Calculated properties

HSE06 gives the (1 0 1) surface of Cd2GeAs4 in Pnma, orthorhombic (terminated by 2 Cd, with As beneath, from the bulk band edges) an ionization energy of 4.57 eV.
r2SCAN+rVV10 predicts that the (011) surface of C6H8Cl2O4Pb2 in P21/c (ending in Cl over Cl, half a plane of Pb, H, HO, H5O, C, PbH, C3O, C, CO and Cl, from the bulk band edges) has an ionization energy of 7.40 eV.
r2SCAN gives the (0 0 1) surface of TmBi2O4Br in P4/mmm, tetragonal (terminated by half a plane of Br, with Bi beneath, from the bulk band edges) (remark: 4f levels left out) an ionization energy of 6.96 eV.
HSE06 predicts that the (1 0 0) surface of double perovskite Ba2NiMoO6 (terminated by half a plane of Ba, with O beneath, from the bulk band edges) has an ionization energy of 4.49 eV.
HSE06 predicts that the (0001) surface of rhombohedral gadolinium oxyfluoride (F-terminated, with Gd beneath, from the bulk band edges) has an ionization energy of 7.36 eV.
r2SCAN+rVV10 predicts that the (0 0 1) surface of Cs2Au2SnS4 in Fddd, orthorhombic (CsAu-terminated, with 2 S beneath, from the bulk band edges) has an ionization energy of 5.21 eV.
HSE06 predicts that the (010) surface of SrAgAsO4 in Cmcm (ending in half a plane of O over Ag, from the bulk band edges) has an ionization energy of 7.55 eV.
HSE06 predicts that the (1 1 0) surface of cubic strontium stannate in Pm-3m, cubic (terminated by half a plane of O, with SrSnO beneath, from the bulk band edges) has an ionization energy of 7.26 eV. Experimentally, SrSnO3 (Pnma) has an ionisation energy of 7.923 eV (film, 11 nm, in situ UPS).
HSE06 gives the (1 0 -1) surface of BaAuSbTe3 in P21/m, monoclinic (Ba-terminated, with Te beneath, from the bulk band edges) an ionization energy of 3.18 eV.
r2SCAN+rVV10 gives the (0 1 -1) surface of Nb2S9 in P-1, triclinic (terminated by 3 S, with S beneath, from the bulk band edges) an ionization energy of 5.23 eV.
r2SCAN gives the (1 1 2) surface of MgBeSn2P4 in I-4, tetragonal (terminated by 2 P (out of 3 P), with MgBeSn2 beneath, from the bulk band edges) an ionization energy of 5.72 eV.
r2SCAN gives the (1 1 0) surface of Na4UO5 in I4/m, tetragonal (Na-terminated, with O beneath, from the bulk band edges) an ionization energy of 4.54 eV.